DFT results

ordered Si0.5Ge0.25Sn0.25 (space group P3m1, no. 156) was studied in PBE, where its softest optical mode frequency at q = 0 (negative if unstable) equals 62.95 cm⁻¹. Lu2Sc2InGa2N7 (space group Imm2) was studied in PET-OMAD-S (machine-learned potential), where its softest optical mode frequency at q = 0 (negative if unstable) equals -75.13 cm⁻¹. Within PET-OMat-S (machine-learned potential), AgTlSTe (space group P1) is found to have a softest optical mode frequency at q = 0 (negative if unstable) of 23.21 cm⁻¹. Within PBEsol, Rb2Ni3S4 (space group Fmmm, no. 69) (-2.25% strain along the [010] axis, no transverse cell relaxation) is found to have a softest optical mode frequency at q = 0 (negative if unstable) of 73.57 cm⁻¹. NaCuBr2 (space group P4/mmm, no. 123) was studied in PET-MAD-S 1.6 (machine-learned potential), where its softest optical mode frequency at q = 0 (negative if unstable) equals -82.63 cm⁻¹. Within EAM (force field), tetrataenite (NiFe) (applied [110]–[001] shear of +3.6%) is found to have a softest optical mode frequency at q = 0 (negative if unstable) of 332.2 cm⁻¹. YAlN2 (space group P4/mmm, no. 123) was studied in SevenNet-0 (machine-learned potential), where its softest optical mode frequency at q = 0 (negative if unstable) equals -349.2 cm⁻¹. Within PBEsol, ordered In0.75Ga0.25Se (space group I-42m, no. 121) is found to have a softest optical mode frequency at q = 0 (negative if unstable) of -29.49 cm⁻¹. AlBNP (space group P3m1, no. 156) ((0001) biaxial strain, ε_∥ = -3%, ε_⊥ = 0) was studied in PBE, where its softest optical mode frequency at q = 0 (negative if unstable) equals 183.1 cm⁻¹, its relative permittivity ε_r (electronic contribution, averaged over directions) equals 7.412 and its directionally averaged long-wavelength refractive index equals 2.723. Al4As3P (space group P-43m) was studied in SCAN, where its softest optical mode frequency at q = 0 (negative if unstable) equals 106.1 cm⁻¹. ordered Ga0.5Al0.5N (space group R3m, no. 160) was studied in PBE, where its softest optical mode frequency at q = 0 (negative if unstable) equals 185.9 cm⁻¹. Within PBEsol, cubic sodium bismuthide is found to have a softest optical mode frequency at q = 0 (negative if unstable) of 74.76 cm⁻¹. Within Tersoff (force field), Ge3Si (space group P-4m2) (+1.5% shear strain between [100] and [001]) is found to have a softest optical mode frequency at q = 0 (negative if unstable) of 168.8 cm⁻¹. PtGa4 (space group Ccce) was studied in PET-MAD-S 1.6 (machine-learned potential) (remark: doubtful: it relaxed to a cell whose proportions differ from the given one's by over 8%), where its softest optical mode frequency at q = 0 (negative if unstable) equals 70.30 cm⁻¹. ordered Sc0.5Ga0.5N (space group P3m1, no. 156) (cell parameters taken from InGaN2) was studied in PBEsol, where its softest optical mode frequency at q = 0 (negative if unstable) equals 138.8 cm⁻¹. Within PBEsol, a two-dimensional (2D) nanosheet of ordered Mg0.5Cd0.5Cl2 is found to have a softest optical mode frequency at q = 0 (negative if unstable) of 70.25 cm⁻¹. Within MACE-MPA-0 (machine-learned potential), CsPbSnBr5 (space group Fmmm, no. 69) is found to have a softest optical mode frequency at q = 0 (negative if unstable) of -51.02 cm⁻¹. Within PET-MAD-S 1.6 (machine-learned potential), SrZnSi3 (space group I4mm) (on the lattice of SrAuSi3) is found to have a softest optical mode frequency at q = 0 (negative if unstable) of 92.39 cm⁻¹. TiAlC2 (space group P4/mmm, no. 123) was studied in PBEsol, where its softest optical mode frequency at q = 0 (negative if unstable) equals 212.9 cm⁻¹. Ca2ZrSnO6 (space group P4/mmm, no. 123) was studied in WC, where its softest optical mode frequency at q = 0 (negative if unstable) equals -158.4 cm⁻¹. anatase HfO2 (space group I41/amd) was studied in r2SCAN, where its softest optical mode frequency at q = 0 (negative if unstable) equals 120.6 cm⁻¹. Within MACE-MPA-0 (machine-learned potential), B2NP (space group P3m1, no. 156) (uniaxial [1-100] strain of -1%) is found to have a softest optical mode frequency at q = 0 (negative if unstable) of 269.7 cm⁻¹. Ti3Mo3Cu7 (space group R3m, no. 160) was studied in PET-OMat-S (machine-learned potential), where its softest optical mode frequency at q = 0 (negative if unstable) equals 83.80 cm⁻¹. TaVC2 (space group P4/mmm, no. 123) was studied in PBE, where its softest optical mode frequency at q = 0 (negative if unstable) equals 197.4 cm⁻¹. HfNb3C2N2 (space group P-6m2) was studied in MACE-MPA-0 (machine-learned potential), where its softest optical mode frequency at q = 0 (negative if unstable) equals 91.18 cm⁻¹. Within MACE-MPA-0 (machine-learned potential), MgSnSi2O7 (space group C2, no. 5) is found to have a softest optical mode frequency at q = 0 (negative if unstable) of 95.35 cm⁻¹. silver(II) oxide (space group P42/mmc, no. 131) was studied in MACE-MPA-0 (machine-learned potential), where its softest optical mode frequency at q = 0 (negative if unstable) equals 91.77 cm⁻¹. Sc2Y2AlN5 (space group R3m, no. 160) was studied in PET-OMAD-S+D3(BJ) (machine-learned potential), where its softest optical mode frequency at q = 0 (negative if unstable) equals 108.0 cm⁻¹. Ga2Te5 (space group I4/m) was studied in PBEsol, where its softest optical mode frequency at q = 0 (negative if unstable) equals 59.27 cm⁻¹. Within optB88-vdW, cubic scandium nitride (uniaxial [001] strain of +1.5%) is found to have a softest optical mode frequency at q = 0 (negative if unstable) of 232.3 cm⁻¹. silver bifluoride (space group R-3m, no. 166) was studied in RPBE, where its softest optical mode frequency at q = 0 (negative if unstable) equals 74.96 cm⁻¹. Within PBEsol, alpha-PbO2-type magnesium hydride (starting space group Pbcn) is found to have a softest optical mode frequency at q = 0 (negative if unstable) of 176.8 cm⁻¹, a relative permittivity ε_r (electronic contribution, averaged over directions) of 4.296 and a directionally averaged long-wavelength refractive index of 2.073. Experiment gives MgH2 (alpha, rutile type, P42/mnm) a refractive index of 1.95 (at 589.3 nm, in the basal plane, optical measurement).